Calculated properties

monoclinic BiIn₂SbTe₆ [Cm] was studied in PET-OMat-S+D3(BJ) (machine-learned potential), where its formation energy equals -0.21 eV/atom. Within rev-vdW-DF2, a neutral tungsten-on-selenium antisite (site 1 of 4) in orthorhombic TaW₂MoSe₈ [Pmm2] (24-atom cell, from the pure elements) is found to have a formation energy of 4.26 eV. monoclinic Au₃Ag [C2/m] was studied in DFT (PBEsol), where its density of states within about 0.2 eV of the Fermi level equals 0.255 states/eV per atom and its mean Fermi velocity equals 11.92 10⁵ m/s. Within PW91, the (0 1 0) facet of B27 TiSi (7.3 Å film) is found to have a work function of 3.73 eV. The (0001) surface of AuAg3 [P63/mmc] (7.2 Å film) was studied in PW91, where its work function equals 4.71 eV. Within DFT (PBE), the (001) surface of Ni [Fm-3m] (6.9 Å film) is found to have a density of states within about 0.2 eV of the Fermi level of 1.738 states/eV per atom, a spin polarisation near the Fermi level of -81.88 % and a largest spin moment on one atom of 0.756 μB. Within DFT (PBEsol), Au4BrCl3 [Imm2] is found to have a mean electronic relative permittivity of 5.695 and a long-wavelength refractive index (mean over directions) of 2.386. Within DFT (PBE), a chlorine dopant on a selenium site (site 1 of 2) in trigonal Cd₃SeTe₂ [P3m1] (1 in 6) (remark: doubtful: the moment doesn't fit the electron count, so bands are partly filled on this k-mesh) is found to have a net spin moment of the cell of 0.551 μB and a largest spin moment on one atom of 0.099 μB. hexagonal YCl₃ [P6₃/m] was studied in DFT (PBE), where its volume equals 31.2 Å³/atom. In experiments on YCl3 (C2/m), the volume is 31.05 Å³/atom (diffraction). Within DFT (PBEsol), a neutral Si-on-Ge antisite in GeSiO4 [Pmn21] (48-atom cell) is found to have a calculated widest gap near the Fermi level of 2.957 eV and a calculated gap between filled and empty levels of 2.957 eV. Within SevenNet-0 (machine-learned potential), monoclinic ordered LiGa₀.₅Al₀.₅O₂ [C2/m] is found to have a lowest optical phonon at the zone centre (negative if imaginary) of 197.7 cm⁻¹. Within DFT (PBEsol), orthorhombic TaTi₃Si₄ [Pmmm] is found to have a density of states within about 0.4 eV of the Fermi level of 0.590 states/eV per atom. Within DFT (PBEsol), hexagonal FeBC [P6₃mc] is found to have a density of states within about 0.2 eV of the Fermi level of 0.455 states/eV per atom, a spin polarisation near the Fermi level of -26.33 % and a largest spin moment on one atom of 2.443 μB. Within DFT (PBE), trigonal ordered Ge₀.₈₇₅Sn₀.₁₂₅ [P3m1] is found to have a calculated gap between filled and empty levels of 0.084 eV. rock salt ZrC was studied in DFT (PBE), where its density of states within about 0.2 eV of the Fermi level equals 0.153 states/eV per atom and its mean Fermi velocity equals 5.624 10⁵ m/s. An isolated sheet of ordered GeTe₀.₇₅Se₀.₂₅ was studied in DFT (PBEsol), where its electron affinity equals 3.45 eV.